RaPtCl₆ [R-3m, No. 166] | PET-MAD-S 1.6 (machine-learned potential) | B0: 23 GPa
CaLa₂O₄ [Fd-3m, No. 227] | MS1 | electron band mass: 0.90 mₑ
Zr4FeNiSb2 [Pm], on the lattice of Zr4FeNiAs2 | rVV10 | density of states within about 0.2 eV of the Fermi energy: 0.812 states/eV per atom
InGa3Al4N8 [P3m1], +0.75% uniaxial strain along [0001] | DFT (PBEsol) | electron band mass: 0.28 mₑ
Ba2TiO3F2 [P4/nmm] | SevenNet-l3i5 (machine-learned potential) | B0: 82 GPa
arsenic trioxide [R3m, No. 160] | DFT-LDA (remark: doubtful: it relaxed to a cell whose proportions differ from the given one's by over 8%) | volume: 16.3 Å^3/atom [experimental value: As2O3 (P21/c): volume 16.34 Å³/atom (298 K, diffraction)]
Ga₄P₃N [Pm-3m, No. 221], at the lattice parameters of Ga₄As₃N | LAK (remark: doubtful) | density of states within about 0.2 eV of the Fermi energy: 0.509 states/eV per atom
Cs₂Cu₂ZrTe₄ [C222, No. 21], under biaxial strain of -2.25% in the (001) plane | PET-OMat-S (machine-learned potential) | volume: 33.6 Å^3/atom